| Formula | Symmetry | System | Functional | Magnetic moment per atom [Bohr magnetons per atom] | experimental value |
|---|---|---|---|---|---|
| VSi<sub>3</sub> | Pm-3n | constrained to the VGe<sub>3</sub> lattice | PW91 | 0.39 | - |
| Fe2CoNi5 | Pmmm | -2.4% biaxial strain in the (100) plane, other dimensions held | DFT-PBE | 1.27 | - |
| Ga<sub>3</sub>Co<sub>2</sub>Ir | P4/mmm | at p = 6 GPa | DFT-PBEsol | 0.09 | - |
| NiCoFe | I4mm | at p = 16 GPa | DFT (LDA) | 1.52 | Fe0.3333Co0.3333Ni0.3333 (alloy, Fm-3m) at ambient pressure: saturation moment per atom = 1.7 μB (5 K, SQUID magnetometry) |